crystal, space group, case, functional, remark, mean atomic volume [Å³ per atom], measured
TiTaRu2Al4, P4mm, -, GGA-PBEsol, -, 15.5, -
manganese monotelluride (MnTe), P6_3/mmc, biaxially strained by +2% in the (0001) plane, GGA-PBEsol, -, 22.0, unstrained MnTe (P63/mmc): volume 25.25 Å³/atom (diffraction)
TlPbI2Br, Pmmm, pressure: 2 GPa, GGA-PBEsol, -, 37.2, -
BaNiO2, Cmcm, biaxially strained by +0.8% in the (100) plane, r²SCAN, -, 15.9, unstrained BaNiO2 (Cmcm): volume 15.58 Å³/atom (diffraction)
Cr3C2, Cmcm, -, HSE, -, 8.6, Cr3C2 (Pnma): volume 8.98 Å³/atom (diffraction)
NaIF6, R-3m, -, PET-MAD-S 1.6 (machine-learned potential), -, 16.8, -
XA-type Fe2CoSi, -, biaxially strained by +3% in the (001) plane, PET-OMat-S (machine-learned potential), -, 11.3, -
RuCoNi2Si8, R-3m, pressure: 12 GPa, PET-MAD-S 1.6 (machine-learned potential), -, 12.4, -
15R-zinc(II) sulfide, R3m, -, DFT-LDA, -, 19.0, "volume 19.85 Å³/atom (15-layer polytype, diffraction)"
cristobalite-type PNO, I2_12_12_1, -, GGA-PBEsol, -, 12.6, -
LaPtAuGa2, P4/nmm, -, GGA-PBEsol, -, 19.7, -
Ga2Al4AsBi5, P3m1, biaxially strained by +1% in the (11-20) plane, r²SCAN, -, 30.9, -
AgAlSiTe4, I-4, -, B1WC, -, 29.4, -
SnPbGe2, Pmc21, -, PBEsol+D3(BJ), -, 29.3, -
C6H4ClNO2, P1, pressure: 2 GPa, DFT-LDA, -, 9.1, "C6H4ClNO2 (P1) at ambient pressure: volume 11.08 Å³/atom (90 K, diffraction)"
Ca5Au4Cd, P4/mmm, -, GGA-PBEsol, -, 23.5, -
Fe3Ni, Cmmm, -, EAM (force field), doubtful: it relaxed to a cell whose proportions differ from the given one's by over 8%, 11.7, -
Fe5Ga, C2/m, spin-restricted, GGA-PBEsol, -, 10.6, -
tungsten tetraboride (WB4), Immm, -, TM, -, 8.4, WB4 (P63/mmc): volume 7.42 Å³/atom (diffraction)
ordered PbCdS0.5Se1.5, Cm, pressure: 1.5 GPa, GGA-PBEsol, -, 23.9, -
Pb2BiTaO6, C2/m, -, rev-vdW-DF2, -, 15.4, -
AgSnBi2Te4, P2/m, at 2 GPa, r²SCAN, -, 30.1, -
HfSn4Se10, P-3m1, biaxially strained by +1% in the (0001) plane, r2SCAN+D3(BJ), -, 26.4, -
Na3ClBr2, P-3m1, -, GGA-PBEsol, -, 24.6, -